| Formula | Space group | Case | Functional | Remark | Result | experiment |
|---|---|---|---|---|---|---|
| BaSeP2O8 | C2/m, No. 12 | -4.5% biaxial strain parallel to (001) | PBEsol | - | energy difference ΔE with respect to the unstrained lattice 27.00 meV per atom; mean in-plane normal stress in the tension-positive convention -7.137 GPa | - |
| RuPbO3 | Pnma, No. 62 | under 2 GPa pressure | HSE06 | - | density of states within about 0.4 eV of the Fermi energy 0.163 states/eV per atom; spin polarization ratio near the Fermi energy -98.32 %; largest local spin magnetic moment μ_spin 1.229 Bohr magnetons | - |
| L12 Pt3Ti | Pm-3m, No. 221 | -0.5% axial strain in the [001] direction | optB88-vdW | - | average volume per atom 15.4 Å³ per atom | unstrained Pt3Ti (Pm-3m): volume 14.80 Å³/atom (diffraction) |
| GaFe2Mn | P4/mmm, No. 123 | - | HSE06 | - | density of states within about 0.2 eV of the Fermi energy 0.351 states/eV per atom; spin polarization ratio near the Fermi energy -20.29 %; largest local spin magnetic moment μ_spin 3.929 Bohr magnetons | - |
| C9H5N | P-1, No. 2 | - | rVV10 | - | average volume per atom 10.8 Å³ per atom | volume 11.28 Å³/atom (120 K, diffraction) |
| In2Ni4Au3 | C2/m, No. 12 | -1% biaxial strain parallel to (001) | HSE06 | - | calculated E_gap 0.00 eV | - |
| Bi3SbSe2Te4 | Pm | +1% biaxial strain in the (010) plane | GFN1-xTB (tight binding) | - | average volume per atom 29.1 Å³ per atom | - |
| LuLi2NaP2 | P-3m1, No. 164 | - | PBEsol | - | formation enthalpy -0.89 eV/atom | - |
| Hf3Te2 | I4/mmm, No. 139 | - | rVV10 | - | density of states within about 0.2 eV of the Fermi energy 0.533 states/eV per atom | - |
| Co3TiB2 | P6/mmm, No. 191 | - | HSE12s | doubtful: the cell isn't fully relaxed | average volume per atom 9.6 Å³ per atom | - |
| Pt2ZrVS8 | P3m1, No. 156 | under 1 GPa pressure | r2SCAN+D3(BJ) | - | magnetic moment per atom 0.09 Bohr magnetons per atom | - |
| C4H6I2N2Zn | Cmcm | at 8 GPa | rVV10 | - | lowest ω_opt(Γ) (< 0 if imaginary) -312.7 1/cm | - |
| ZnAg2SiSSe3 | Cm, No. 8 | Cm configuration, 50% heteroatomic pairs | HSE06 | - | formation enthalpy -0.52 eV/atom | - |
| Mo4WAl | C2/m | +2% biaxial strain in the (001) plane, other dimensions held | HSEsol+SOC | - | density of states within about 0.2 eV of the Fermi energy 0.414 states/eV per atom | - |
| CuMn2Zr3 | Cmmm, No. 65 | - | PBEsol | - | formation enthalpy -0.09 eV/atom | - |
| NdSF | P4/nmm | - | PBEsol | - | lattice parameter along the a axis 3.890 Å; cell parameter along the c axis 6.799 Å; D_calc 6.303 g cm⁻³; mean distance to the closest neighbouring atom 2.609 Å | a = 3.939, c = 6.916 Å (single crystal, 293 K, single-crystal X-ray diffraction), density 6.06 g/cm³ (tetragonal PbFCl type, X-ray density) |